{"compound": "ordered In0.75Al0.25P", "space_group": "R-3m, rhombohedral", "system": "-3% axial strain in the [0001] direction", "method": "DFT (LDA)", "calculated band gap [eV]": 0.0, "lab value": "In0.75Al0.25P (alloy, P63mc): band gap = 2.05 eV (nanostructure, 300 K, cathodoluminescence)"}
{"compound": "PbHg3SSe3", "space_group": "P3m1", "system": "-4.5% biaxial strain in the (0001) plane", "method": "vdW-DF3-opt2", "calculated band gap [eV]": 0.0}
{"compound": "PbHg4SSe4", "space_group": "R3m", "method": "DFT (r2SCAN)", "calculated band gap [eV]": 0.0}
{"compound": "Be3Cd2O5", "space_group": "I-4m2, tetragonal", "method": "DFT-PBEsol", "calculated band gap [eV]": 1.2}
{"compound": "Ba2NCl", "space_group": "R-3m, rhombohedral", "method": "DFT (LDA)", "calculated band gap [eV]": 0.9}
{"compound": "NiSc5Mg4", "space_group": "P4/mmm, tetragonal", "system": "+2% strain along [001], no Poisson relaxation", "method": "OFR2", "calculated band gap [eV]": 0.0}
{"compound": "lithium ruthenate", "space_group": "Immm, orthorhombic", "method": "PBEsol+DMFT", "calculated band gap [eV]": 0.0, "lab value": "Li2RuO3 (monoclinic dimerized honeycomb (valence bond crystal), P21/m): band gap = 0.11 eV (single crystal, 300 K, infrared reflectance with Tauc-Lorentz fit)"}
{"compound": "C6H8N10O10", "space_group": "P-1", "system": "at 3 GPa", "method": "HISS", "calculated band gap [eV]": 3.7}
{"compound": "AlAgBaF6", "space_group": "P312, trigonal", "system": "P = 1.5 GPa", "method": "GW (G₀W₀@HSE06)", "calculated band gap [eV]": 7.2}
{"compound": "LaCrRh6", "space_group": "P4/mmm", "method": "hybrid DFT (HSE06)", "calculated band gap [eV]": 0.0}
{"compound": "HgCd5O6", "space_group": "C2/m, monoclinic", "method": "LAK", "calculated band gap [eV]": 0.0}
{"compound": "NbSe2Cl2", "system": "2D sheet, +2% in-plane uniaxial strain perpendicular to the shortest lattice vector", "method": "hybrid DFT (HSE06)", "calculated band gap [eV]": 2.1}
{"compound": "VTa2SiC4", "space_group": "P3m1, trigonal", "method": "hybrid DFT (HSE06)", "calculated band gap [eV]": 0.0}
{"compound": "C4N5S3", "space_group": "P-1, triclinic", "method": "HSE12s", "calculated band gap [eV]": 0.0}
{"compound": "Rb2BaSiSe4", "space_group": "I-42m", "method": "hybrid DFT (HSE06)", "calculated band gap [eV]": 3.0}
{"compound": "K2NiF4-type calcium orthogermanate", "space_group": "I4/mmm, tetragonal", "method": "DD-RSH-CAM", "calculated band gap [eV]": 6.6}
{"compound": "Sn3Pd8", "space_group": "C2/m, monoclinic", "system": "+1.5% axial strain in the [100] direction", "method": "hybrid DFT (HSE06)", "calculated band gap [eV]": 0.0}
{"compound": "Ag2Ba2Te2Se", "space_group": "C2/m, monoclinic", "method": "M08-SO", "calculated band gap [eV]": 3.4}
{"compound": "PbGeSi3", "space_group": "C2/m, monoclinic", "method": "hybrid DFT (HSE06)", "calculated band gap [eV]": 0.4}
{"compound": "AlInPAs", "space_group": "Pmm2, orthorhombic", "method": "HSE06@PBE", "calculated band gap [eV]": 1.8}
{"compound": "Mn2Sc", "space_group": "Fd-3m, cubic", "system": "constrained to the ScOs2 lattice", "method": "HISS", "calculated band gap [eV]": 0.0}
{"compound": "InS2", "space_group": "P-3m1, trigonal", "method": "rev-vdW-DF2", "calculated band gap [eV]": 0.0}
{"compound": "Zn3CdS2Te2", "space_group": "R3m, rhombohedral", "method": "r²SCANh", "calculated band gap [eV]": 0.8}
{"compound": "Cu2AgRbH4", "space_group": "F-43m, cubic", "method": "DFT (r2SCAN)", "calculated band gap [eV]": 0.2}